Computed values

* Zn2Fe7O12 [I41/amd]: r2SCAN+U bulk elastic modulus 182 GPa
* elemental bismuth-II: r2SCAN+rVV10 fraction of the Wulff shape covered by the predominant {hkl} family 22 %, Wulff-shape surface energy Σγ_hkl A_hkl/ΣA_hkl 0.43 J m⁻², nanoparticle formation energy (size 5 nm) 0.181 eV atom⁻¹ [observed: Bi (phase not stated): mean surface energy = 0.55 J/m² (523 K, approximate value)]
* Ag3AsS4 [Pmn21]: DFT (r2SCAN) atomic volume 22.6 Å^3/atom [observed: volume = 22.33 Å³/atom (diffraction)]
* KCu15InGa8Al7Te32 [P1]: HSEsol mass per unit volume 5.64 g cm⁻³, signed distance to the hull of all other phases (positive above) 44 meV/atom
* CsNaLa2Th5Sb8 [P-3m1]: r2SCAN+rVV10 mass per unit volume 7.11 g cm⁻³, signed distance to the hull of all other phases (positive above) 23 meV/atom, cohesive energy per atom 4.89 eV atom⁻¹, DOS at the Fermi level 0.40 per eV per atom
* (01-15) BaPbHf2O6 surface [R3]: DFT (r2SCAN) surface energy per unit area 1.26 J m⁻²
* SrAlSiN3 [Cc]: DFT (r2SCAN) bulk elastic modulus 172 GPa
* Zn15Hf16RuO48 [P1]: hybrid DFT (HSE06) calculated E_gap 2.89 eV
* CsYbGaSe3 [Cmcm]: DFT (r2SCAN) E_f -1.50 eV atom⁻¹
* MoSi2-type Au2Al [I4/mmm]: DFT (PBEsol) net magnetic moment μ 0.00 μ_B/atom
* La2NiSiO6 [R-3]: DFT (r2SCAN) modulus of rigidity 77 GPa, E-modulus 204 GPa
* Mn3Ge [P42/n]: DFT (r2SCAN) modulus of rigidity 51 GPa, E-modulus 124 GPa